Computed values

DFT-r2SCAN gives LaPtGeSi2 (Imm2, #44) a volumetric mass density of 8.09 g/cm³, an energy relative to competing phases of 45 meV/atom, a cohesive energy (E_coh) of 5.40 eV atom⁻¹ and a D(EF) of 0.24 per eV per atom.
r2SCAN+rVV10 predicts that BaAgSb (P63/mmc) has a ΔHf of -0.93 eV atom⁻¹.
an optimally tuned hybrid with spin-orbit coupling gives MgZnO2 (P4/mmm, #123) a theoretical band gap Eg of 4.64 eV. Experimentally, Mg0.5Zn0.5O (alloy) has a band gap of 4.5 eV (film, metastable solid solution).
DFT-r2SCAN predicts that LuRe2BC (Cmcm, #63) has a magnetic moment of 0.00 μB per atom.
Our DFT code (PBEsol) gives Si: silicon with 2 As added and 3 Si removed, structure 7ac910 an E − E_start of 0.55 eV.
rev-vdW-DF2 predicts that TiMoS (P4/nmm, #129) has a mean atomic volume of 15.8 Å³/atom.
DFT-r2SCAN gives NpCu2Si2 (I4/mmm, #139) a theoretical band gap Eg of 0.00 eV.
DFT-PBE gives La3Lu (Pm-3m, #221) a theoretical band gap Eg of 0.00 eV.
DFT-r2SCAN predicts that K2Mg(SeO3)2 (R-3m, #166) has a mean atomic volume of 14.8 Å³/atom.
Quantum ESPRESSO (PBE, equivalent core) gives the HO–Si(μ-NH)Si–OCH3 dimer structure strained by −1% a N 1s CLS of -0.50 eV and a Si(2p) core-electron binding energy shift at the right atom of 1.65 eV.
vdW-DF3-opt2 predicts that InAsO3 (R-3, #148) has a magnetic moment of 0.00 μB per atom.
DFT-r2SCAN gives CsZr2Te3 (P-6m2) a ΔHf of -1.05 eV atom⁻¹.
r2SCAN+rVV10 gives ThBi2 (P4/nmm, #129) a mean atomic volume of 31.7 Å³/atom. As measured, ThBi2 (P4/nmm) has a volume of 31.27 Å³/atom (diffraction).
DFT-r2SCAN predicts that RbAu4Sn5 (P-6m2, #187) has a magnetic moment of 0.00 μB per atom.
r2SCAN+rVV10 predicts that AuBi (R-3m, #166) has a mean atomic volume of 25.6 Å³/atom.
DFT-r2SCAN predicts that LaCu (Pm-3m, #221) has a ΔHf of -0.11 eV atom⁻¹.
DFT-r2SCAN gives scheelite-type ZrSiO4 a volumetric mass density of 5.15 g/cm³, an energy relative to competing phases of 69 meV/atom and a cohesive energy (E_coh) of 6.97 eV atom⁻¹. As measured, it has a density of 5.16 g/cm³ (reidite, scheelite type).
DFT-PBE predicts that SrRh3B2(11-21) (P6/mmm, #191) has an E_surf of 1.48 J/m².
r2SCAN+rVV10 gives the (111) surface of KFe(CN)3 (Fm-3m) (no spin) an E_surf of 1.16 J/m².
r2SCAN+rVV10 gives the (110) surface of La3PbC (Pm-3m) (remark: perhaps lowered by a distortion) an E_surf of 0.99 J/m².
Our DFT code (PBE) gives Cu3Ga/Ir(111) at −1% strain, 150 °C, 10000 Pa (remark: counted from water less hydrogen) a ΔE_O of 0.69 eV.
DFT-PBE predicts that LuSi (Cmcm, #63) has a volumetric mass density of 8.42 g/cm³, an energy relative to competing phases of -74 meV/atom, a cohesive energy (E_coh) of 5.15 eV atom⁻¹ and a D(EF) of 0.46 per eV per atom. In experiments on it, the density is 8.461 g/cm³ (X-ray).
DFT-r2SCAN predicts that LaNi2Sn2 (P4/nmm) has a volumetric mass density of 8.07 g/cm³, an energy relative to competing phases of -14 meV/atom, a cohesive energy (E_coh) of 4.50 eV atom⁻¹ and a D(EF) of 0.65 per eV per atom.
DFT-r2SCAN predicts that Co3AlO6 (R3, #146) has a mean atomic volume of 8.5 Å³/atom.